Simulation summary

* trigonal InScNAs (space group P3m1): GW (G0W0@PBE) calculated Eg 0.68 eV
* hexagonal AgSn2AsBr2 (space group P-6m2), with the lattice vectors of KSn2AsBr2: PW91 calculated Eg 0.00 eV
* monoclinic Pt3NiSi4 (space group Pm), (001) plane strained biaxially by +1%: DFT (PBE) calculated Eg 0.00 eV
* zinc-blende InP (space group F-43m): DFT (PBE) calculated Eg 0.66 eV [measured: band gap 1.42 eV (zincblende)]
* monoclinic RuNi (space group P2/m): DFT-LDA calculated Eg 0.00 eV
* tetragonal HfZr3O8 (space group P-4m2): DFT (PBE) calculated Eg 4.21 eV
* tetragonal water (H2O) (space group P42nm): HSE06 hybrid DFT calculated Eg 7.60 eV [measured: H2O (ice, P63/mmc): optical gap 7.4 eV (ultraviolet absorption edge)]
* PbSnF2Br2 (space group P4mm), on the lattice of PbSnF2Cl2: GLLB-SC calculated Eg 3.47 eV
* Ag2TeO3 (space group Pma2): HSE06@PBE calculated Eg 2.42 eV
* hexagonal WMoTe4 (space group P-6m2), +1.6% axial strain in the [1-100] direction: vdW-DF-cx calculated Eg 0.63 eV
* rhombohedral bismuth(III) telluride (Bi2Te3) (space group R-3m), (0001) plane strained biaxially by -0.75%: HSE06@PBE calculated Eg 0.56 eV [measured: unstrained Bi2Te3 (R-3m): band gap 0.15 eV (300 K)]
* monoclinic InGaAlN3 (space group Cc): DFT-LDA calculated Eg 1.35 eV
* alpha-diplatinum silicide, (110) plane strained biaxially by +3.6%: DFT (PBEsol) calculated Eg 0.00 eV
* monoclinic Zr4AgCu (space group C2/m): r2SCAN meta-GGA calculated Eg 0.00 eV
* rock-salt PbTe (space group Fm-3m): GW (G0W0@PBE) calculated Eg 1.02 eV [measured: band gap 0.31 eV (rock salt, 300 K)]
* cubic Cs2CuInI6 (space group Fm-3m): HSE06+D4 calculated Eg 0.00 eV